Calculated properties

Calculations on Ag2Cu3Al2 [C2/m] ([001] axis strained uniaxially by -2%) with GGA-PBEsol yield a frequency of the lowest Γ-point optical mode (negative values denote imaginary frequencies) of 85.75 1/cm.
With HSE, we obtain for VPt4 [I4/m] a formation energy per atom of -0.4 eV/atom.
With HSE06@PBE, we obtain for MgZnO2 [P-6m2] (pressure: 4.5 GPa) a calculated minimum direct band gap of 3.971 eV. As measured, MgZnO2 (alloy, P63mc) has a band gap of 4.5 eV (film).
With OFR2, we obtain for Cs2KMoCl6 [Fm-3m] a total magnetic moment per atom of 0.3 μ_B/atom.